AlB2-type manganese diboride by DFT (PBE) => density ρ 5.54 g cm⁻³, E_compound − E_competing phases 72 meV atom⁻¹, cohesive energy of the solid 5.77 eV atom⁻¹, total density of states (TDOS) at E_F 0.17 per eV per atom; vs measured: density 5.3 g/cm³ (hexagonal, 298 K)
cuprous mercuric iodide (space group I-42m, no. 121), gap: HSE06, wavelength: 1550, thickness: 500 by r2SCAN+rVV10 with independent particles and HSE06's gap, at 1550 nm => index of refraction at λ = 1550 nm (if hν is below the direct bandgap) 2.47, birefringence at 1550 nm (if below the direct band gap) 0.012
Ni1 Si2 Y1 (space group Cmcm, no. 63) by DFT (r2SCAN) => enthalpy of formation -0.7 eV atom⁻¹
Na2 Ni1 O4 Ti1 (space group P2/c, no. 13) by r2SCAN+U => total magnetic moment per atom 0.0 μB/atom
Cr1 F6 Ni1 Rb1 (space group F-43m, no. 216) by DFT (PBE) => maximum magnetic moment on an individual atom 2.44 μB, magnetization 0.45 T, lowest energy among non-FM spin configurations, referenced to FM 19.2 meV per magnetic atom
Li3 Ni4 O8 (space group R-3, no. 148) by r2SCAN+U => density ρ 4.79 g cm⁻³, E_compound − E_competing phases 16 meV atom⁻¹
A15 Nb3Sn (space group Pm-3n) by DFT (PBE) => atomic volume 19 A^3/atom; vs measured: volume 18.42 Å³/atom (diffraction)
F2 In1 O4 Re1 (space group P1, no. 1) by r2SCAN+rVV10 => atomic volume 13 A^3/atom
alpha-silver difluoride by rev-vdW-DF2 => density ρ 5.65 g cm⁻³; vs measured: density 5.942 g/cm³ (293 K)
Al4 Ir1 Re2 Rh2 (space group I4/mmm, no. 139), spin polarisation off by DFT (r2SCAN) => computed E_gap 0.0 eV
lithium tetrahydridogallate (space group Pmn2_1, no. 31) by hybrid DFT (HSE06) => computed E_gap 5.6 eV
Fe2 Mg1 O3 (space group P-3m1, no. 164) by hybrid DFT (HSE06) => computed smallest direct gap 3.09 eV, density ρ 5.19 g cm⁻³
C5 Ta4 V1 (space group I4/m, no. 87) by r2SCAN+rVV10 => maximum magnetic moment on an individual atom 1.11 μB, magnetization 0.00 T, magnitude of the spin polarisation P at the Fermi energy 0.0 %, lowest energy among non-FM spin configurations, referenced to FM -46 meV per magnetic atom
Au1 Ba2 Bi3 Ca3 (space group P6_3/mcm, no. 193), spin polarisation off by DFT (r2SCAN) => enthalpy of formation -1.0 eV atom⁻¹
Na2SrCo(PO4)2 (space group P21/c), element: Na by r2SCAN+U => energy above the convex hull with all sodium removed 104 meV atom⁻¹
In4 Ir1 Sr1 (space group Pmma, no. 51) by DFT (r2SCAN) => density ρ 8.44 g cm⁻³, E_compound − E_competing phases -28 meV atom⁻¹, cohesive energy of the solid 3.57 eV atom⁻¹, total density of states (TDOS) at E_F 0.23 per eV per atom
Cs1 In1 Sn2 Te6 (space group P1, no. 1) by r2SCAN+rVV10 => enthalpy of formation -0.5 eV atom⁻¹
Be2 Zr1 (space group Fd-3m, no. 227) by DFT (r2SCAN) => enthalpy of formation -0.1 eV atom⁻¹
Cd1 Na1 Sb1 (space group Pnma, no. 62) by r2SCAN+rVV10 => density ρ 5.39 g cm⁻³, E_compound − E_competing phases 10 meV atom⁻¹, cohesive energy of the solid 2.18 eV atom⁻¹
Cu2 Gd2 Mg1 (space group P4/mbm, no. 127) by DFT (r2SCAN) => elastic shear modulus 23 GPa, E-modulus 62 GPa
ordered K2Cd0.5Zn0.5S2 (space group I222, no. 23) by r2SCAN+rVV10 => atomic volume 27 A^3/atom
Ge1 I2 Sb1 (space group P3m1, no. 156) by DFT (r2SCAN) => atomic volume 37 A^3/atom
Ca1 Fe6 Ga6 (space group Immm, no. 71) by DFT (r2SCAN) (remark: the magnetic order is undecided) => maximum magnetic moment on an individual atom 2.51 μB, magnetization 0.00 T, magnitude of the spin polarisation P at the Fermi energy 0.0 %, lowest energy among non-FM spin configurations, referenced to FM -0.4 meV per magnetic atom
Ba5 Pb4 Ra3 (space group Pm, no. 6) by r2SCAN+rVV10 => atomic volume 46 A^3/atom